Calculated properties

DFT-LDA run on Nb2W2S3Se5 (P3m1), Se-site Cl (site 3 of 5), Cl doping level: 20% finished: density of states within about 0.4 eV of the Fermi energy = 0.230 states/eV per atom
optB86b-vdW run on hafnium zirconium tin selenide HfZrSnSe6 (P3m1), Se-site As (site 1 of 6), site fraction 1/24 (remark: doubtful: it includes the strain energy of another functional's geometry) finished: substitution energy = 1.45 eV
DFT-LDA run on niobium molybdenum selenide NbMoSe4 (Cm), sheet, 3-layer finished: density of states within about 0.2 eV of the Fermi energy = 0.613 states/eV per atom
DFT (PBEsol) run on rutile germanium oxide (1 0 0), 11.1 Å slab finished: surface energy γ = 1.05 J m-2
DFT-LDA run on CuPt-ordered In2AsSb finished: V/N = 30.1 Å³ per atom
optB86b-vdW run on pyrite-type PdS2 (Pa-3) finished: density of states within about 0.4 eV of the Fermi energy = 0.573 states/eV per atom
DFT-LDA run on CuAu-ordered InGaSb2 (P-4m2) (remark: doubtful) finished: G_Hill = 20.06 GPa, Hill-averaged Young's modulus = 53.13 GPa, Poisson's ratio νH in the Hill approximation = 0.324, longitudinal sound velocity vl (polycrystalline) = 3.651 km s⁻¹, polycrystalline shear wave velocity = 1.862 km s⁻¹, Debye temperature from elastic constants = 198.3 K
PET-OMat-S (machine-learned potential) run on half-Heusler IrMnSb (F-43m), neutral Sb interstitial, 24-atom cell, from the pure elements finished: formation energy = 0.69 eV
B3LYP run on ZnGeO2 (Pm) finished: computed band-gap energy = 3.41 eV
WC run on L12 Fe3Ga finished: total magnetic moment per atom = 1.71 μB/atom
DFT-LDA run on CaF2-type cobalt disilicide, neutral missing Si atom, 48-atom supercell, Co-rich conditions (remark: doubtful) finished: formation energy = 1.78 eV
hybrid DFT (HSE06) run on PbCl2 (lead dichloride) (Fm-3m), (1 1 0)-oriented surface, 4.9 Å slab finished: computed band-gap energy = 4.63 eV [experimental value: bulk PbCl2 (orthorhombic, Pnma): band gap 4.88 eV (298 K)]
DFT-LDA run on Sn3Si3N8 (P-6), neutral missing N atom (next to 2 Si), 28-atom cell, chemical potentials of the pure elements (remark: doubtful: it includes the strain energy of another functional's geometry) finished: formation energy = 3.73 eV
DFT (PBE) run on fluorite-type lead difluoride finished: V/N = 18.0 Å³ per atom [experimental value: volume 18.02 Å³/atom (diffraction)]
SevenNet-0 (machine-learned potential) run on ThOSe (P4/nmm) finished: V/N = 19.4 Å³ per atom [experimental value: volume 18.88 Å³/atom (100 K, diffraction)]
DFT (PBEsol) run on titanium niobium tantalum carbide TiNb2TaC4 (P2/m) finished: density of states within about 0.4 eV of the Fermi energy = 0.335 states/eV per atom
DFT (PBEsol) run on MgBC (P-6m2) finished: a-axis length = 2.846 Å, unit cell dimension c = 3.703 Å
DFT-LDA run on alpha-TiCl3 (R-3), neutral Ti vacancy, 32-atom cell (remark: doubtful) finished: density of states within about 0.4 eV of the Fermi energy = 0.500 states/eV per atom, spin polarization near the Fermi level = 61.77 %
SCAN run on Zr2As3Se (P4mm) finished: density of states within about 0.4 eV of the Fermi energy = 0.213 states/eV per atom
DFT (PBEsol) run on Li2PdAl intermetallic (F-43m), (1 1 0)-oriented surface, 10.8 Å slab (remark: doubtful) finished: density of states within about 0.2 eV of the Fermi energy = 0.390 states/eV per atom
DFT (PBE) run on Cd2Zn2S3Te (Pmm2), neutral Zn vacancy (next to 2 S and 2 Te), 32-atom cell, from the pure elements finished: formation energy = 2.27 eV
DFT (PBE) run on beta-germanium(IV) nitride (P6_3/m), neutral missing N atom (site 1 of 2), periodic cell with 42 atoms finished: total magnetic moment per cell = 0.927 μ_B, largest on-site spin moment = 0.045 μ_B
DFT (PBE) run on MnNiTi2O6 (R3) finished: largest on-site spin moment = 3.775 μ_B
SevenNet-0 (machine-learned potential) run on TiTa2 intermetallic (P-3m1) finished: E_form = -0.01 eV/atom
optB88-vdW run on 1T-titanium diselenide, sheet, 2-layer finished: density of states within about 0.2 eV of the Fermi energy = 0.234 states/eV per atom
DFT (r2SCAN) run on HfTiO4 (hafnium titanate) (P2/c) (remark: doubtful: it includes the strain energy of another functional's geometry) finished: E_form = -3.61 eV/atom [experimental value: HfTiO4 (orthorhombic alpha-PbO2 type, disordered, Pbcn): formation enthalpy -2034 kJ/mol (powder, 298 K, oxide-melt solution calorimetry with tabulated oxide enthalpies)]
PBE+D3(BJ) run on Janus SnSSe (P3m1), under +0.8% of biaxial strain in the (0001) plane finished: a-axis length = 3.784 Å, unit cell dimension c = 5.840 Å
revPBE run on molybdenum cobalt silicide MoCoSi (F-43m) finished: largest on-site spin moment = 0.155 μ_B
DFT (PBEsol) run on W3MoGeSi7 (Cm), neutral Mo-on-W antisite (site 1 of 3), periodic cell with 36 atoms finished: density of states within about 0.4 eV of the Fermi energy = 0.139 states/eV per atom
DFT (PBEsol) run on calcium cobalt arsenide CaCo2As2, (101) film, slab thickness of about 11 Å, indexed in the ordered cell, As atoms nearest the surface replaced with Ge finished: density of states within about 0.2 eV of the Fermi energy = 0.824 states/eV per atom
r2SCAN+rVV10 run on Si2GeSn (P3m1), neutral Sn vacancy, 36-atom cell, from the pure elements (remark: doubtful: it includes the strain energy of another functional's geometry) finished: formation energy = 2.88 eV
revPBE+D3(BJ) run on InGaAsSb (Pmm2) finished: V/N = 28.4 Å³ per atom